Simulation summary

Q: What does PBEsol give for tetragonal Mg6CdAl (P4/mmm, tetragonal) (cell parameters taken from Mg6InAl)?
A: The calculated bandgap energy is 0.00 eV.

Task: estimate the HSE06 result for NiPtSi4 (P21212).
Answer: calculated bandgap energy 0.00 eV

Q: What does PBEsol give for tetragonal Fe4NiGa5 (P4/mmm, tetragonal)?
A: The calculated bandgap energy is 0.00 eV.

Q: What does PBEsol+DMFT give for tetragonal Mn5B2Ga (I4/mcm, tetragonal) (cell parameters taken from Mn5B2Si)?
A: The calculated bandgap energy is 0.00 eV.

Q: What does HSE06 give for rhombohedral TaSn2S6 (R-3, rhombohedral) (shear strain of +0.75% between the [11-20] and [0001] directions)?
A: The calculated bandgap energy is 0.00 eV.

Q: What does HSE12s give for tetragonal MnCdAl2 (I4/mmm, tetragonal) (remark: not the ground state)?
A: The calculated bandgap energy is 0.00 eV.

Task: estimate the HSE06 result for monoclinic Zr4NiSi4 (C2/m, monoclinic).
Answer: calculated bandgap energy 0.00 eV

Task: estimate the PBEsol result for cubic RhAl (P2_13, cubic).
Answer: calculated bandgap energy 0.00 eV

Q: What does r2SCAN give for orthorhombic FeSnPb (Ima2, orthorhombic) (collinear AFM, moments changing sign from one (100) plane to the next)?
A: The calculated bandgap energy is 0.00 eV.

Q: What does HSE06+D3(BJ) give for triclinic C30H12O4 (P-1, triclinic) (under 4 GPa)?
A: The calculated bandgap energy is 1.62 eV.
In the lab, C30H12O4 (P-1) shows an optical gap of 2.2 eV (film, UV-vis absorption onset).

Q: What does HSE06+D3(BJ) give for orthorhombic HfTe5 (Cmcm, orthorhombic) (under uniaxial strain of +3% in the [001] direction)?
A: The calculated bandgap energy is 0.00 eV.
When unstrained HfTe5 (Cmcm) is measured, the band gap is 0.02 eV (single crystal, Arrhenius fit of resistance).

Task: estimate the AM05+U result for tetragonal Sr2Fe2OSe2F2 (I4/mmm, tetragonal) (without spin polarization).
Answer: calculated bandgap energy 0.59 eV

Q: What does HSE06+D3(BJ) give for monoclinic C26H12Br4GaS14 (P2_1/m, monoclinic) (under biaxial strain of +1.6% in the (001) plane, other dimensions fixed)?
A: The calculated bandgap energy is 0.00 eV.

Q: What does rev-vdW-DF2 give for orthorhombic SrAuSi2 (Cmcm, orthorhombic)?
A: The calculated bandgap energy is 0.00 eV.

Q: What does TPSS give for orthorhombic Ti8SiGeC4S2 (Imm2, orthorhombic) (under 16 GPa)?
A: The calculated bandgap energy is 0.00 eV.

Task: estimate the AM05 result for Ti5TaSb2 (P-4m2) (+2% uniaxial strain along [001], other dimensions held).
Answer: calculated bandgap energy 0.00 eV

Q: What does PBEsol give for orthorhombic V5Ir (Cmmm, orthorhombic) (under 4 GPa)?
A: The calculated bandgap energy is 0.00 eV.

Q: What does PBEsol give for monoclinic HfZrMo4O16 (C2/m, monoclinic) (under uniaxial strain of +1% in the [100] direction)?
A: The calculated bandgap energy is 2.82 eV.

Task: estimate the LDA result for cubic TaCoNiPt (F-43m, cubic).
Answer: calculated bandgap energy 0.00 eV

Q: What does HSE06 give for cubic Mn2Ir (Fd-3m, cubic)?
A: The calculated bandgap energy is 0.00 eV.

Task: estimate the PBEsol+DMFT result for tetragonal Cu2MoTe4 (I-42m, tetragonal).
Answer: calculated bandgap energy 0.34 eV

Task: estimate the r2SCAN result for tetragonal MgFeRh4Al2 (P4/mmm, tetragonal).
Answer: calculated bandgap energy 0.00 eV

Task: estimate the rev-vdW-DF2 result for orthorhombic Ta4IrCu3 (Pmmm, orthorhombic) (under uniaxial strain of +0.75% in the [010] direction).
Answer: calculated bandgap energy 0.00 eV

Task: estimate the r2SCAN result for Ag4AlGaB2S8 (C2).
Answer: calculated bandgap energy 2.26 eV

Q: What does HSE06 give for Pd7Pb (Fm-3m) (on the lattice of Ag7Pb)?
A: The calculated bandgap energy is 0.00 eV.

Task: estimate the HSEsol result for orthorhombic UGe2 (Cmmm, orthorhombic).
Answer: calculated bandgap energy 0.00 eV
When UGe2 (Cmmm) is measured, the band gap is 0 eV (a metal, no gap).

Q: What does GW (G0W0@PBE) give for cubic SeF6 (Im-3m, cubic) (under 6 GPa)?
A: The calculated bandgap energy is 9.24 eV.

Task: estimate the sX-LDA result for cubic SrMgYTaO6 (F-43m, cubic) (cell parameters taken from BaMgYTaO6).
Answer: calculated bandgap energy 4.36 eV

Q: What does HSE06 give for cubic Rb3CrTe4 (I-43m, cubic) (under biaxial strain of -1.5% in the (001) plane, other dimensions fixed)?
A: The calculated bandgap energy is 0.00 eV.

Task: estimate the r2SCAN50 result for orthorhombic Ag3AsS4 (Pmn2_1, orthorhombic) (shear strain of +6.75% between the [100] and [010] directions).
Answer: calculated bandgap energy 4.36 eV

Q: What does rVV10 give for monoclinic NbWMoS6 (Cm, monoclinic)?
A: The calculated bandgap energy is 0.00 eV.

Task: estimate the HSE06 result for Hf5Mn4Ru (P4/mmm) (remark: doubtful: it relaxed to a cell whose proportions differ from the given one's by over 8%).
Answer: calculated bandgap energy 0.00 eV